formula, symmetry, method, volume [Å³ per atom], observed
In2GaBAlSb5, "C2, No. 5", PBEsol, 28.5, -
hexagonal GaInO3, "P6_3/mmc, No. 194", PBEsol, 11.5, volume = 11.42 Å³/atom (diffraction)